DFT results

## Ni2AuIn (space group P4/mmm, tetragonal)
rev-vdW-DF2 results
mean atomic volume: 14.6 Å³ per atom

## La2C (space group P4/mmm, tetragonal)
DFT (r2SCAN) results
in-plane ρλ product: 18.80 10⁻¹⁶ Ω m²
ρ_0λ along c: 17.44 10⁻¹⁶ Ω m²

## La3AuGa2 (space group P4/mmm)
DFT (r2SCAN) results
ΔE_f: -0.69 eV/atom

## Sr4PdPt3As4 (space group C2, monoclinic)
DFT (r2SCAN) results
average bond length from Pt to its 3 closest atoms: 2.487 Å
average bond length from Pd to its 3 closest atoms: 2.513 Å

## CuAgCoBr4 (space group I-4, tetragonal), -1.5% [110] uniaxial strain
PBEsol+DMFT results
calculated band gap E_g: 2.21 eV

## cubic zirconium(III) nitride, +3% [111] uniaxial strain, lateral dimensions fixed
DFT-PBEsol results
in-plane ρλ product: 6.949 10⁻¹⁶ Ω m²
ρ_0λ along c: 6.942 10⁻¹⁶ Ω m²
total energy per atom referenced to zero strain: 13.92 meV/atom
uniaxial stress (tension positive): 12.39 GPa

## HfAl5 (space group Cmmm), -1% uniaxial strain along [001]
DFT-PBEsol results
wavenumber of the lowest-lying optical phonon at the Brillouin zone centre (negative if imaginary): 144.8 cm⁻¹

## RuCu8 (space group I4/mmm), at 9 GPa
DFT (r2SCAN) results
mean atomic volume: 11.2 Å³ per atom

## Ag2HgSiSe2Te2 (space group Fmm2, orthorhombic)
PET-OMAD-S (machine-learned potential) results
Hill-averaged shear modulus G_H: 13.53 GPa
aggregate Young's modulus Y (VRH): 37.11 GPa
Poisson's ratio ν_H in the Hill approximation: 0.372
polycrystalline P-wave velocity: 3.223 km/s
v_t (polycrystal): 1.457 km/s
elastic Debye temperature θ_D: 161.2 K

## Ca3CdF8 (space group Pm-3m)
HSE06+BSE results
binding energy E_b of the lowest-energy direct exciton: 1.316 eV
589 nm refractive index with excitonic contributions included: 1.567

## ordered LuIn0.5Ga0.5N2 (space group Amm2, orthorhombic)
mBEEF results
calculated direct gap E_g,dir: 1.847 eV

## ordered Ba0.5Sr0.5Zn2 (space group P6/mmm, hexagonal), in the BaSrAu4 lattice
hybrid DFT (HSE06) results
calculated band gap E_g: 0.00 eV

## SrZn2P2 (space group I4/mmm, tetragonal)
SOGGA11 results
elastic constant C13: 25.28 GPa
elastic constant C33: 92.42 GPa
elastic constant C44: 1.69 GPa
Poisson's ratio ν_H in the Hill approximation: 0.383

## Cs3Br2I (space group P-3m1)
DFT-PBEsol results
static dielectric constant ε_0: 5.7

## TiRuFeGe (space group F-43m, cubic)
WC results
B_0: 239 GPa

## Ta2FeCoCu4 (space group Cmmm)
DFT (r2SCAN) results
remark: without LO-TO splitting
ω_max(Γ): 256 cm⁻¹

## ordered TaW0.5Mo0.5C (space group Pm, monoclinic)
DFT-PBEsol results
mean atomic volume: 12.9 Å³ per atom

## cubic diamond (carbon), (110) in-plane biaxial strain of -1.2%
DFT (r2SCAN) results
density ρ: 3.607 g cm⁻³
average nearest-neighbor distance ⟨d_NN⟩: 1.525 Å
minimum distance from C to its nearest neighbors: 1.525 Å
longest center-to-vertex distance in the C coordination polyhedron: 1.538 Å
lattice strain perpendicular to the (110) planes: 0.164 %
measured: unstrained C (diamond, Fd-3m): density 3.52 g/cm³ (natural)

## epsilon-indium(II) selenide
DFT (LDA) results
calculated direct gap E_g,dir: 0.161 eV
measured: band gap 1.31 eV (4 K, near-band-edge photoluminescence peak)

## AgPd (space group P4/nmm, tetragonal), m/n superlattice, m = 2, n = 2
DFT (r2SCAN) results
calculated band gap E_g: 0.00 eV

## Al3B3As4Sb2 (space group P3m1, trigonal)
DFT-PBEsol results
remark: without LO-TO splitting
ω_max(Γ): 609 cm⁻¹

## Ag4SnSb (space group P4/mmm), +0.5% biaxial strain in the (110) plane
DFT-PBEsol results
wavenumber of the lowest-lying optical phonon at the Brillouin zone centre (negative if imaginary): 45.37 cm⁻¹

## SrCaNBr (space group P63mc)
GW (G0W0@HSE06) results
calculated band gap E_g: 3.86 eV

## Ni2In-type Mg2Sn (space group P63/mmc)
PET-MAD-S 1.6 (machine-learned potential) results
mean atomic volume: 23.3 Å³ per atom
measured: Mg2Sn (Fm-3m): volume 25.80 Å³/atom (diffraction)

## ordered Ge0.5Si2.5N4 (space group F-43m, cubic), -1.6% [111] uniaxial strain
DFT-PBEsol results
mean atomic volume: 8.4 Å³ per atom

## Sc3Co2Ni (space group P4/mmm)
hybrid DFT (HSE06) results
calculated band gap E_g: 0.00 eV

## Ba6In2ON (space group Fm-3m, cubic)
MACE-MPA-0 (machine-learned potential) results
remark: doubtful: the cell and its end members may not have kept one structure
mixing enthalpy with respect to Pm-3m Ba3InO and Pm-3m Ba3InN: -11.15 meV/atom

## Li9NS3 (space group Pm-3m, cubic)
hybrid DFT (HSE06) results
calculated band gap E_g: 3.51 eV

## NbWO4 (space group P-421m)
DFT (LDA) results
ΔE_f: -2.64 eV/atom

## aluminum monophosphide (AlP) (space group P4_2/mnm, tetragonal), +3% [001] uniaxial strain, lateral dimensions fixed
PET-OMAD-S (machine-learned potential) results
total energy per atom referenced to zero strain: 8.773 meV/atom
uniaxial stress (tension positive): 4.324 GPa

## SiO2 (space group P6322)
DFT (r2SCAN) results
mean atomic volume: 15.7 Å³ per atom
measured: SiO2 (P3221): volume 12.55 Å³/atom (diffraction)

## In4AlP5 (space group I-4m2)
DFT-PBEsol results
B_0: 71 GPa